Simulation summary

According to DFT-PBEsol, BiAl3O6 in R3, No. 146 has a heat of formation of -2.48 eV per atom.
At the DFT-PBE level, CaInAs in P-62m, No. 189 shows a heat of formation of -0.57 eV per atom.
According to DFT-r2SCAN, Ag2CuIn3Sn2 in Pm has a lattice parameter a of 5.507 angstrom, a lattice constant b of 4.256 angstrom, a ρ of 8.028 g/cm3, a nearest-neighbor distance averaged over all atoms of 2.794 angstrom, a β (conventional cell) of 109.5 degrees and a shortest Ag–X distance (X in the first shell) of 2.736 angstrom.
At the PET-OMat-S (machine-learned potential) level, Cs2SnCdI6 in P4/m, No. 83 shows a heat of formation of -1.08 eV per atom.
According to MACE-MPA-0 (machine-learned potential), GaAl2B3P6 in P3m1 (remark: without LO-TO splitting) has a highest Γ-point phonon frequency of 560 cm⁻¹.
In experiments on InTe (tetragonal, I4/mcm), the hole mass is 0.26 m_e. At the r2SCAN+rVV10 level, indium(II) telluride (InTe) in P6_3/mmc, No. 194 shows a reciprocal of the direction-averaged inverse hole effective mass of 0.190 mₑ, a Hill shear modulus of 13.19 GPa, a Hill-averaged Young's modulus of 33.16 GPa, an elastic stiffness coefficient c11 of 56.26 GPa and an elastic stiffness coefficient c12 of 17.87 GPa.
At the PBE+U level, MgNi2Ti2O8 in Cmce, No. 64 shows a lattice parameter a of 6.022 angstrom, a lattice constant b of 11.59 angstrom and a c of 8.361 angstrom.
According to PET-OMat-S (machine-learned potential), Zr4Si3Ge in P2/m, No. 10 has a lowest Γ-point phonon frequency excluding acoustic modes (imaginary reported as negative) of -109.0 cm⁻¹.
At the DFT-PBE level, NbAl5 in P6_322, No. 182 (-1.6% uniaxial strain parallel to [0001]) shows a cell volume per atom of 16.3 A^3/atom.
According to DFT-PBEsol, MnZnO3 in R32 (+3% biaxial strain in the (0001) plane) has a net magnetic moment μ of 0.00 Bohr magnetons per atom.
At the DFT-PBEsol level, Li2NbOsO6 in R3 (-2.4% biaxial strain in the (0001) plane) shows an electronic density of states near the Fermi level (within about 0.2 eV) of 0.425 states/eV per atom, an electron spin polarization in an energy window around EF of 41.94 % and a largest local magnetic moment (spin contribution) of 0.860 μB.
Measurements on Lu2Zn17 (R-3m) find a volume of 15.85 Å³/atom (diffraction). According to DFT-PBE, Lu2Zn17 in R-3m, No. 166 has a cell volume per atom of 15.9 A^3/atom.
According to PBE+U, SrPbZr2O6 in Pmm2, No. 25 (remark: doubtful) has a reciprocal of the direction-averaged inverse hole effective mass of 1.886 mₑ.
When KSnAs (P63mc) is measured, the volume is 31.21 Å³/atom (diffraction). At the DFT-PBEsol level, KSnAs in P6_3mc, No. 186 shows a cell volume per atom of 31.0 A^3/atom.
According to AM05, Ir3Ga in Pm-3m, No. 221 has a cell volume per atom of 14.0 A^3/atom.
At the DFT-PBE level, 8H-carborundum in P6_3mc, No. 186 (+1.6% axial strain along [1-100] at fixed cross-section) shows a nearest-neighbor distance averaged over all atoms of 1.902 angstrom, a shortest C–X distance (X in the first shell) of 1.901 angstrom and a distance from C to its farthest first-shell neighbor of 1.916 angstrom.